Calculated properties

## m-zirconia, at 15 GPa
PET-OMAD-S (machine-learned potential) results
volume: 10.5 Å3/atom
experiment: ZrO2 (P21/c) at ambient pressure: volume 11.73 Å³/atom (298 K, diffraction)

## hexagonal intermetallic Mg3Sc3Pt2 (space group P-62m)
r2SCAN results
volume: 20.4 Å3/atom

## rhombohedral In4NAs2Bi (space group R3m)
LDA results
volume: 26.2 Å3/atom

## tetragonal intermetallic Y3Co2Ga (space group P4/mmm), ε_biax = -2.25% in the (001) plane
PBEsol results
volume: 19.0 Å3/atom

## WC-type ruthenium monoboride
SCAN results
volume: 9.9 Å3/atom

## cubic zinc zirconium oxide ZnZr3O (space group Pm-3m)
MACE-MPA-0 (machine-learned potential) results
volume: 17.1 Å3/atom

## tetragonal beryllium selenide (space group P42/mnm)
TM results
volume: 17.7 Å3/atom

## trigonal Zn5S4Te (space group P3m1)
PBEsol results
volume: 20.8 Å3/atom

## trigonal lead nickel fluoride Pb2NiF6 (space group P-3)
rVV10 results
volume: 13.9 Å3/atom

## trigonal GaAl2BP4 (space group P3m1)
r2SCAN results
volume: 18.2 Å3/atom

## CaTiF6 (space group Fm-3m)
r²SCAN-L results
volume: 17.5 Å3/atom
experiment: CaTiF6 (R-3m): volume 16.99 Å³/atom (diffraction)

## rhombohedral Ti6CSb (space group R-3)
r2SCAN results
volume: 16.2 Å3/atom